- C3Si (space group P-4m2), +2% biaxial strain in the (001) plane, other dimensions held: HSE06 calculated VBM–CBM gap 2.5 eV
- GeTiO4 (space group F-43m), -1.5% equibiaxial strain in (001): LDA calculated VBM–CBM gap 4.1 eV
- ordered Ge0.4Si0.6 (space group R3m), +3% equibiaxial strain in (0001): B3LYP calculated VBM–CBM gap 1.2 eV
- SnPSe3 (space group P21/c): HSE06@PBE calculated VBM–CBM gap 1.9 eV; vs lab value: band gap = 1.73 eV (single crystal)
- CuPt-ordered Ga0.5Al0.5As (space group R3m), uniaxially strained by +2.4% along [0001]: PBE0@PBE calculated VBM–CBM gap 2.1 eV
- HfMo (space group Pm-3m), on the lattice of TiMo: MS2 calculated VBM–CBM gap 0.0 eV
- PdNi3Ge2Si2 (space group Pm), -1.5% biaxial strain in the (001) plane, other dimensions held: PBEsol calculated VBM–CBM gap 0.0 eV
- BiCs2AsO4 (space group C2): r2SCAN calculated VBM–CBM gap 2.6 eV
- CaCoNiAs2 (space group I-4m2): RPBE calculated VBM–CBM gap 0.0 eV
- Pb2Pd (space group I4/mcm), under an applied pressure of 1.5 GPa: RPBE calculated VBM–CBM gap 0.0 eV; vs lab value: Pb2Pd (I4/mcm) at ambient pressure: band gap = 0 eV (a metal, no gap)
- TiSiO4 (space group P2): r2SCANh calculated VBM–CBM gap 5.2 eV
- Mo2W (space group P-3m1), -0.5% equibiaxial strain in (0001): PBEsol calculated VBM–CBM gap 0.0 eV
- Ba2ScTaO6 (space group P4/mmm): HSE06+D3(BJ)-ATM calculated VBM–CBM gap 2.4 eV; vs lab value: Ba2ScTaO6 (Fm-3m): band gap = 4.66 eV (powder, diffuse reflectance)
- ordered Sn0.5Ge0.5O2 (space group Pmn2_1): mBJ calculated VBM–CBM gap 2.8 eV
- ordered In0.5Ga0.5Te (space group P4/mmm): r2SCAN calculated VBM–CBM gap 0.0 eV
- Zn2MgO3 (space group P-3m1), +4.5% equibiaxial strain in (0001): GW (G₀W₀@PBE) calculated VBM–CBM gap 2.9 eV; vs lab value: Zn2MgO3 (alloy, P63mc): band gap = 3.99 eV (film, optical transmission)
- ordered CdScIn0.5Ga0.5O4 (space group C2/m), -2% equibiaxial strain in (010): PBE calculated VBM–CBM gap 1.8 eV
- NbZrLaKO6 (space group F-43m): SCAN calculated VBM–CBM gap 0.0 eV
- ZrTaTe4 (space group P2/m), using the TaPtTe4 cell parameters: PW91 calculated VBM–CBM gap 0.0 eV
- CuMnB8 (space group C2/m), under an applied pressure of 6 GPa: PBE calculated VBM–CBM gap 0.0 eV
- VBr2 (space group P-3m1), using the VI2 cell parameters: r2SCANh calculated VBM–CBM gap 3.4 eV
- BiTeI, isolated sheet, in-plane εxx = εyy = +0.75%: HSE06@PBE calculated VBM–CBM gap 2.0 eV
- MgIn2GeO6 (space group P4/mmm): PBEsol calculated VBM–CBM gap 0.0 eV
- h-MgO, uniaxially strained by +2.25% along [0001]: HSE06@PBE calculated VBM–CBM gap 4.8 eV; vs lab value: unstrained MgO (rock salt, Fm-3m): band gap = 7.7 eV